At the DFT (r2SCAN) level, a neutral Se interstitial in Pb2SSe in R-3m (28-atom cell, from the pure elements) (remark: doubtful: it includes the strain energy of another functional's geometry) shows a defect formation energy of 1.4 eV.
At the DFT (PBE) level, Sr<sub>2</sub>TiSnO<sub>6</sub> in I4/m, tetragonal shows an a of 5.655 Å, a unit-cell edge length c of 8.117 Å, a ρ of 5.601 g/cm3, a ⟨d<sub>NN</sub>⟩ of 2.117 Å and an average distance between Sr and its 12 nearest neighbours of 2.849 Å.
According to DFT (PBEsol), the (001) surface of Cr<sub>3</sub>S<sub>4</sub> in C2/m, monoclinic (15.5 Å thick layer) (remark: not the ground state) has an E<sub>surf</sub> of 1.5 J m⁻².
According to DFT (PBE), the (10-10) surface of PtCdAl<sub>2</sub> in P-3m1, trigonal (3.6 Å thick layer) has a work function φ of 3.2 eV.
According to DFT (r2SCAN), an ultrathin sheet of ordered WS<sub>0.5</sub>Se<sub>1.5</sub> in P2/m, monoclinic (thickness of 2 layers) has a theoretical energy band gap of 1.3 eV.
Experimentally, ZrS2 (P-3m1) has a density of 3.82 g/cm³ (pycnometry). According to DFT (r2SCAN), ZrS<sub>2</sub> in P2<sub>1</sub>/c, monoclinic has an a of 6.163 Å, a b lattice parameter of 6.409 Å, a unit-cell edge length c of 6.384 Å, a ρ of 4.151 g/cm3, a ⟨d<sub>NN</sub>⟩ of 2.547 Å and a cell angle beta (conventional cell) of 99.73 degrees.
Experimentally, bulk AlAs (zinc blende, F-43m) has a band gap of 2.2 eV (300 K). At the DFT (PBEsol) level, the (110) surface of AlAs (6.1 Å thick layer) shows a theoretical energy band gap of 0.2 eV.
At the LDA (VWN) level, the (111) surface of Cu3Au-type VPt<sub>3</sub> (4.5 Å thick layer) (remark: doubtful: it includes the strain energy of another functional's geometry) shows an E<sub>surf</sub> of 2.1 J m⁻².
According to DFT-LDA, the (010) surface of Ti2N2O in Cmc21 (12.0 Å film) (remark: doubtful: it includes the strain energy of another functional's geometry) has an E<sub>surf</sub> of 1.6 J m⁻².
When In (I4/mmm) is measured, the work function is 4.02 eV. According to DFT (r2SCAN), the (110) surface of bcc In (10.5 Å thick layer) has a work function φ of 3.9 eV.
At the rigid-ion Morse (force field) level, the (001) surface of rutile GeO2 in P42/mnm (11.6 Å film) shows an E<sub>surf</sub> of 2.5 J m⁻².
Measurements on bulk ZnGeN2 (Pna21) find a band gap of 3.4 eV (direct). According to hybrid DFT (HSE06), the (11-20) surface of ZnGeN<sub>2</sub> in R3m, rhombohedral (4.8 Å thick layer) has a theoretical energy band gap of 1.5 eV.
At the DFT (r2SCAN) level, the neutral H interstitial in α-Ti in P6<sub>3</sub>/mmc, hexagonal (calculated in a cell of 36 atoms) shows a mean density of states in a window of roughly ±0.4 eV centred on E<sub>F</sub> of 1.062 states/eV per atom.
At the PBE+D3(BJ) level, an ultrathin sheet of BiPTa<sub>2</sub>O<sub>4</sub>S<sub>4</sub> in Cm, monoclinic (1L) shows an effective mass of electrons of 0.64 m_e.
According to DFT (PBEsol), NbPSe in Immm, orthorhombic has a formation energy from the elements of -0.8 eV per atom.
At the DFT (PBEsol) level, CdIn2Se3S in P1 shows a volume per atom of 27 Å³ per atom.
At the DFT (PBEsol) level, the (010) surface of TiNbAl<sub>4</sub> in Amm2, orthorhombic (5.9 Å thick layer) shows a work function φ of 4.3 eV.
At the PBEsol0 level, a neutral C monovacancy in Al<sub>2</sub>CTe in R3m, rhombohedral (calculated in a cell of 28 atoms) shows a theoretical energy gap between occupied and unoccupied states of 0.000 eV.
At the MACE-MPA-0 (machine-learned potential) level, the (010) surface of CoPtGeSi in Pmc21 (18.1 Å film) shows an E<sub>surf</sub> of 1.6 J m⁻².
At the DFT (PBE) level, the (111) surface of L12 PdCu3 in Pm-3m (6.4 Å film) shows a ⟨d<sub>NN</sub>⟩ of 2.592 Å, a slab thickness between the outermost nuclei of 4.292 Å and a shortest interatomic distance d<sub>min</sub> of 2.575 Å.
At the MACE-MPA-0 (machine-learned potential) level, As substituting for Sn in Ni3Sn in P63/mmc (1 in 6) shows a substitution energy E<sub>sub</sub> of 0.4 eV.
At the DFT (PBE) level, Li<sub>2</sub>TaNbO<sub>6</sub> in R3, rhombohedral shows a formation energy from the elements of -2.6 eV per atom.
According to DFT (PBE), the (100) surface of TeSe in C2, monoclinic (11.0 Å thick layer) has an E<sub>vac</sub> − E<sub>CBM</sub> of 4.7 eV.
In experiments on CsF (Fm-3m), the band gap is 9.8 eV (rock salt, mostly low-temperature values). According to DFT (PBEsol), B1 CsF has a theoretical energy band gap of 5.4 eV.
At the DFT (PBEsol) level, a Zn-for-Rh substitution (site 1 of 3) in Ru<sub>2</sub>Rh<sub>3</sub>Co<sub>3</sub> in P3m1, trigonal (8.33% Zn doping) shows a largest on-site spin moment of 1.746 μ_B.
At the PET-OMAD-S (machine-learned potential) level, the (111) surface of Ge (d<sub>slab</sub> = 16.4 Å, hydrogen termination) shows a surface energy referenced to the bulk and molecular H<sub>2</sub> of 0.280 J m⁻².
At the DFT (r2SCAN) level, NbMoCN in P3m1, trigonal shows a mean density of states in a window of roughly ±0.4 eV centred on E<sub>F</sub> of 0.318 states/eV per atom.
At the DFT (r2SCAN) level, the (11-20) surface of ZnGeAs<sub>2</sub> in R3m, rhombohedral (6.0 Å thick layer) shows a mean density of states in a window of roughly ±0.2 eV centred on E<sub>F</sub> of 0.361 states/eV per atom.
In experiments on bulk Ca2PbO4 (orthorhombic, Pbam), the band gap is 2.94 eV (powder). According to HSE06@PBE, the (010) surface of Ca<sub>2</sub>PbO<sub>4</sub> in Pbam, orthorhombic (9.7 Å thick layer) has a theoretical energy band gap of 2.9 eV.
At the DFT (PBE) level, Sc<sub>2</sub>InAlN<sub>4</sub> in C2/m, monoclinic shows an a of 10.35 Å, a b lattice parameter of 3.180 Å, a unit-cell edge length c of 5.527 Å, a ρ of 5.344 g/cm3, a ⟨d<sub>NN</sub>⟩ of 2.176 Å and a cell angle beta (conventional cell) of 100.6 degrees.
According to DFT (PBEsol), the (110) surface of InGaAlP3 in C2221 (15.9 Å film) has an ionisation energy of 5.1 eV.
According to DFT (PBEsol), the neutral Li interstitial in ordered Ge<sub>0.125</sub>Si<sub>0.875</sub> in R3m, rhombohedral (calculated in a cell of 32 atoms) has a theoretical largest E<sub>g</sub> near the Fermi energy of 0.431 eV and a theoretical energy gap between occupied and unoccupied states of 0.000 eV.